LaMn₂Si₂ [I4/mmm] by r2SCAN (remark: doubtful) -> volume per atom 17.4 A^3/atom [measured: volume = 17.96 Å³/atom (diffraction)]
MoVS₂Se₂ [P6̄m2] by HSE06+D3(BJ) -> density of states within about 0.2 eV of the Fermi energy 0.084 states/eV per atom, spin polarization near EF 45.31 %, maximum site-projected spin moment 1.086 μ_B
Al₆P₃SbAs₂ [Cm] by r2SCAN+D3(BJ)-ATM (remark: doubtful) -> electron effective mass m* 0.32 m₀
AgNCO [Cmcm] by RS-DDH -> calculated min. direct gap 4.237 eV
CaCu₄In [F4̄3m], -0.75% [001] uniaxial strain by r2SCAN (remark: without LO-TO splitting) -> highest Γ-point phonon frequency 250 1/cm
Ca₂IrCuC [P4/mmm] by PET-OMat-S (machine-learned potential) (remark: without LO-TO splitting) -> highest Γ-point phonon frequency 815 1/cm
Ba₂ReH₇ [Cm], (001) plane strained biaxially by +0.8% by HISS+SOC -> calculated min. direct gap 2.932 eV
Ge2SeS [Pmc21] by LDA (remark: doubtful: it relaxed to a cell whose proportions differ from the given one's by over 8%) -> calculated Eg 0.54 eV [measured: Ge2SeS (alloy, Pnma): band gap = 1.38 eV (polarised absorption and photoreflectance)]
Ba₄O₃ [P4̄3m] by MACE-MPA-0 (machine-learned potential) -> polycrystalline longitudinal sound velocity 2.857 km/s, polycrystalline transverse sound velocity 1.463 km/s, ΘD (elastic) 152.4 K
SrSbAs [P3m1] by r2SCAN -> mass density 5.219 g/cm3, mean nearest-neighbor separation 3.004 angstrom, a-axis length 4.796 angstrom, c-axis length 4.541 angstrom, Sr-site bond length averaged over the 12 nearest neighbours 3.586 angstrom
PbSn₂ZnS₄ [Cm], (100) plane strained biaxially by +3% by r2SCAN+SOC -> volume per atom 26.5 A^3/atom
Rb₂O [P3̄m1] by r2SCAN -> calculated Eg 0.38 eV
K₂PdS₂ [Cmc2₁] by r2SCAN -> static dielectric constant 8.5
TiGe₂ [I4/mmm] by LDA -> density of states within about 0.2 eV of the Fermi energy 0.902 states/eV per atom, mean Fermi velocity ⟨vF⟩ 4.263 10⁵ m/s
Rb₂LaScS₄ [P3̄m1] by PET-MAD-S 1.6 (machine-learned potential) -> lowest Γ-point phonon frequency excluding acoustic modes (imaginary reported as negative) 47.45 1/cm
CuGeNO [Pmmn] by HSE06 -> calculated Eg 1.19 eV